DFT results

Ba$_3$Ag$_8$ [Immm, No. 71] was studied in DFT-PBEsol, where its compression modulus equals 44 GPa.

Within HISS, a sheet of Sb2Te3 [P-3m1] (3 layers) is found to have an IP of 5.03 eV.

Zn2In3MnS8 [R-3m] was studied in DFT-r2SCAN, where its a-axis lattice constant equals 7.464 angstrom, its c-axis length equals 18.08 angstrom, its mass density equals 4.492 g/cm³, its average distance from each atom to its closest neighbor equals 2.421 angstrom and its mean separation ⟨d⟩ between indium and its 6 closest neighbors equals 2.606 angstrom.

Within SOGGA, the Pb$_5$Sn$_2$S$_7$(001) surface [P-1, No. 2] (9.2 Å film) is found to have an electron affinity of 3.96 eV.

the Ga$_2$Al$_2$P$_3$As(11-20) surface [P3m1, No. 156] (7.8 Å film) was studied in DFT-PBEsol, where its electron affinity equals 3.90 eV.

Within DFT-HSE06, the (100) surface of BaZnTiSe4 [P4/nbm] (4.1 Å film) is found to have an average distance from each atom to its closest neighbor of 2.542 angstrom, a vertical distance between the film's topmost and bottommost nuclei of 2.503 angstrom and a minimum distance between any two atoms of 2.397 angstrom.

A nanosheet of GaBNP [C2/m, No. 12] (2 layers) was studied in r2SCAN+D3(BJ)-ATM, where its IP equals 5.54 eV.

In2ZrBr6 [R-3] was studied in rev-vdW-DF2, where its m$_e$* equals 1.67 m₀.

Sn-site Bi (Bi$_\text{Sn}$) in Sc$_5$Sn$_3$ [P6$_3$/mcm, No. 193] (1 in 12) was studied in mBEEF (remark: doubtful: it includes the strain energy of another functional's geometry), where its ΔE$_{sub}$ equals 0.08 eV.

The (001) surface of NiBi2O6 [P42/mnm] (4.9 Å film) was studied in DFT-PBEsol, where its calculated electronic band gap equals 0.00 eV.

Within DFT-r2SCAN, Zn-site Ga (Ga$_\text{Zn}$) (next to 3 In and 6 La) in LaZnIn [P31m, No. 157] (1 in 9) is found to have an a-axis lattice constant of 7.592 angstrom, a c-axis length of 4.542 angstrom, a mean dopant–neighbour distance over the 9 closest atoms of 3.126 angstrom and a relative change in mean atomic volume of 0.453 %.

La$_2$CuZn$_4$Al$_3$ [P-4m2, No. 115] was studied in rVV10, where its DOS within ~0.4 eV of E$_F$ equals 0.495 states/eV per atom.

the Cd$_5$S$_2$Te$_3$(100) surface [Imm2, No. 44] (4.4 Å film) was studied in DFT-HSE06, where its IP equals 6.16 eV.

Within DFT-r2SCAN, the Pd$_3$In(100) surface [Pmmn, No. 59] (4.6 Å film) is found to have a workfunction of 4.77 eV.

Within DFT-HSE06, the Hf$_4$FePt(101) surface [P4/mcc, No. 124] (6.3 Å film) is found to have a DOS within ~0.2 eV of E$_F$ of 0.620 states/eV per atom.

Within DFT-PBEsol, the neutral Co vacancy (V$_\text{Co}$) in a sheet of CoFCl (36-atom cell) is found to have an IP of 6.21 eV.

Within PBEsol+D3(BJ), Sn substituting for Mg in antifluorite Mg2Ge [Fm-3m] (1 in 32) is found to have a ΔE$_{sub}$ of 1.24 eV.

the alpha-RuP$_4$(010) surface [P2$_1$/c, No. 14] (4.7 Å film) was studied in DFT-PBEsol, where its surface formation energy equals 1.60 J m⁻².

Within DFT (LDA), the Zn$_5$S$_2$SeTe$_2$(11-20) surface [R3m, No. 160] (4.0 Å film) (remark: doubtful: it includes the strain energy of another functional's geometry) is found to have a surface formation energy of 0.32 J m⁻².

Within r2SCAN+SOC, a neutral Ti-on-Ir antisite (Ti$_\text{Ir}$) in Ti$_3$Ir$_2$Ge$_3$ [P-62m, No. 189] (24-atom cell) (remark: doubtful: the average over energy may be far from the value at the Fermi level itself, and can even change the other way) is found to have a DOS within ~0.4 eV of E$_F$ of 0.638 states/eV per atom.

HfS$_2$ [C2/m, No. 12] was studied in r2SCAN+D3(BJ), where its average volume per atom equals 22.6 A^3/atom.

A neutral S vacancy (site 1 of 4) in Cd3Hg3S4Se2 [P3m1] (36-atom cell) was studied in DFT-r2SCAN, where its mean radial displacement of the defect's first coordination shell (positive outward) equals -0.075 angstrom and its greatest distance moved by any host atom equals 1.335 angstrom.

Within DFT-PBEsol, BaPdO$_3$ [P6$_3$mc, No. 186] is found to have a formation enthalpy of -1.56 eV per atom.

Sr$_3$SiO [Imma, No. 74] was studied in DFT-HSE06, where its calculated electronic band gap equals 0.56 eV. Experiment gives Sr3SiO (Pnma) an optical gap of 0.84 eV (from a Tauc plot for a direct gap, at room temperature, by diffuse reflectance, on a pressed powder).